Q: What does PW91 give for MoSSe (P-6m2, hexagonal) (P-6m2 configuration, 30% heteroatomic pairs)?
A: The calculated Eg is 0.65 eV.
Experiment gives MoSSe (P3m1) an optical gap of 1.68 eV (film, 1 layer, photoluminescence).

Task: estimate the GW (G0W0 from PBEsol) result for Cd2SSe (P3m1, trigonal) (P = 1.5 GPa).
Answer: calculated Eg 1.45 eV

Task: estimate the DFT-PBEsol result for SrSi2 (P-3m1, trigonal).
Answer: calculated Eg 0.00 eV
Experiment gives SrSi2 (P4332) a band gap of 0.04 eV (polycrystal, electrical transport).

Task: estimate the HSE06@PBE result for HfZrSn2Se8 (C2) (-2% biaxial strain in the (010) plane) (remark: doubtful: the step to a band edge, which was taken from another method's bands, may not hold here).
Answer: calculated Eg 1.64 eV

Q: What does DFT-PBEsol give for LiGaAsCl (I212121, orthorhombic)?
A: The calculated Eg is 1.09 eV.

Q: What does DFT-HSE06 give for CrPtS4 (P2/m, monoclinic) (ε_biax = +3% in the (100) plane)?
A: The calculated Eg is 0.00 eV.

Q: What does HSE03 give for Nb2S5 (C2/m, monoclinic)?
A: The calculated Eg is 0.00 eV.

Q: What does HSE06@PBE give for Sr2ZrSnO6 (C2/m) (-0.75% biaxial strain in the (001) plane)?
A: The calculated Eg is 5.66 eV.

Task: estimate the DFT-PBEsol result for SnSi3O8 (C2/m, monoclinic).
Answer: calculated Eg 2.99 eV

Q: What does HSE06@PBE give for InGaPAs (R3m)?
A: The calculated Eg is 0.74 eV.

Task: estimate the DFT-HSE06 result for K4Sb3Br3 (Cm, monoclinic).
Answer: calculated Eg 0.00 eV

Q: What does DFT-HSE06 give for FeSi-type CoGe (P = 6 GPa)?
A: The calculated Eg is 0.00 eV.
When CoGe (P213) at ambient pressure is measured, the band gap is 0 eV (metallic, no gap).

Task: estimate the DFT (LDA) result for K2AgGaCl6 (Fm-3m, cubic) (-1.5% (111) biaxial strain, out-of-plane dimension fixed).
Answer: calculated Eg 0.35 eV

Q: What does DFT-HSE06 give for marcasite-type RuAs2 (Pnnm)?
A: The calculated Eg is 1.06 eV.
Experimentally, RuAs2 (Pnnm) has a band gap of 0.69 eV (powder, temperature-dependent resistivity).

Q: What does DFT (LDA) give for InAl2F9 (P4/mmm) (at 6 GPa)?
A: The calculated Eg is 4.69 eV.

Q: What does DFT-r2SCAN give for Hf5Al2C3 (R-3m, rhombohedral) (P = 12 GPa)?
A: The calculated Eg is 0.00 eV.

Q: What does HSE06@PBE give for SnHfSi2O8 (Imm2, orthorhombic) (lattice fixed to that of SnGeSi2O8)?
A: The calculated Eg is 5.69 eV.

Q: What does HSE06@PBE give for GeSnO4 (P21/c) (-0.8% biaxial strain in the (001) plane)?
A: The calculated Eg is 2.56 eV.

Task: estimate the PBE+D3(BJ) result for HfPtSe4 (P2/m, monoclinic) (ε_biax = +2.4% in the (100) plane).
Answer: calculated Eg 0.00 eV

Task: estimate the DFT (LDA) result for Cu6Sn5 (C2/c, monoclinic) (+3% (001) biaxial strain, out-of-plane dimension fixed).
Answer: calculated Eg 0.00 eV
In experiments on unstrained Cu6Sn5 (C2/c), the band gap is 0 eV (metallic, no gap).

Q: What does PBE+D3(BJ) give for Mg2Br3I (P3m1, trigonal) (uniaxially strained by -1.5% along [11-20])?
A: The calculated Eg is 2.95 eV.

Q: What does LAK give for Ge5Sn3 (P3m1, trigonal)?
A: The calculated Eg is 0.00 eV.

Q: What does DFT-r2SCAN give for RhF3 (R-3c)?
A: The calculated Eg is 1.17 eV.

Task: estimate the r2SCAN+rVV10 result for GePbC2 (R3m, rhombohedral).
Answer: calculated Eg 0.00 eV

Q: What does WC give for La2YAlO6 (P3m1)?
A: The calculated Eg is 2.82 eV.

Task: estimate the HSEsol result for HfTiTe4 (P-3m1, trigonal).
Answer: calculated Eg 0.00 eV

Q: What does DFT-PBE give for Hf2Zr3S7Se3 (P3m1, trigonal)?
A: The calculated Eg is 0.40 eV.

Task: estimate the DFT-r2SCAN result for Ta2MoCo9 (R3m, rhombohedral).
Answer: calculated Eg 0.00 eV

Task: estimate the DFT (LDA) result for MoFeAl6 (C2/m).
Answer: calculated Eg 0.00 eV

Q: What does PBEsol+U give for SrMn2BiO6 (I4mm, tetragonal) (uniaxially strained by -3.6% along [100])?
A: The calculated Eg is 0.00 eV.

Task: estimate the PBE+D3(BJ) result for HfZrNbTe6 (P3m1, trigonal).
Answer: calculated Eg 0.00 eV

Q: What does HSE06@PBE give for a sheet of BiTeI (-0.75% biaxial strain in its plane)?
A: The calculated Eg is 2.11 eV.